Calculated properties

- L21 Pd$_2$ZrSn: r²SCAN+rVV10, corrected for spin-orbit coupling ΔE$_f$ -0.77 eV/atom
- intermetallic HfAu (No. 129): PBE0 ΔE$_f$ -0.56 eV/atom
- barium tin sulfide Ba$_8$Sn$_4$S$_{15}$ (No. 29): r2SCAN meta-GGA ΔE$_f$ -1.72 eV/atom
- kagome-staircase nickel orthovanadate: B3LYP ΔE$_f$ -2.12 eV/atom
- intermetallic Y$_5$Pb$_3$ (No. 193): r2SCAN meta-GGA ΔE$_f$ -0.74 eV/atom [lab value: formation enthalpy = -519 kJ/mol (give or take 0.037, by direct synthesis calorimetry)]
- zincblende zinc monoselenide (No. 216): BEEF-vdW ΔE$_f$ -0.72 eV/atom [lab value: formation enthalpy = -163.2 kJ/mol (298 K)]
- cubic europium(II) titanate: RPBE ΔE$_f$ -2.94 eV/atom
- copper manganese oxide CuMnO$_2$ (No. 12): vdW-DF2 ΔE$_f$ -1.55 eV/atom
- Li2CdGeS4 (Pmn21): HSE06 hybrid DFT ΔE$_f$ -0.97 eV/atom
- gamma-CsPbI3 (Pnma): RPBE ΔE$_f$ -1.05 eV/atom [lab value: formation enthalpy = -1.117 eV/atom (solution calorimetry in DMSO)]
- SrAuSi3 (I4mm): MS2 ΔE$_f$ -0.25 eV/atom
- barium lanthanum indium sulfide BaLa$_2$In$_2$S$_7$ (No. 55): vdW-DF3-opt2 ΔE$_f$ -1.66 eV/atom
- Co3Sn2S2 (R-3m): OFR2 ΔE$_f$ -0.38 eV/atom
- Ni2ZrAl (Fm-3m): r²SCAN-L ΔE$_f$ -0.59 eV/atom
- In$_4$Te$_3$ (tetraindium tritelluride) (No. 58): SCAN ΔE$_f$ -0.34 eV/atom [lab value: formation enthalpy = -235.5 kJ/mol (powder, 298.15 K, bomb calorimetry of the reaction with Te to InTe)]
- D88 pentatitanium trisilicide: DFT-LDA ΔE$_f$ -0.82 eV/atom [lab value: formation enthalpy = -579.8 kJ/mol, or -0.7512 eV/atom (298 K)]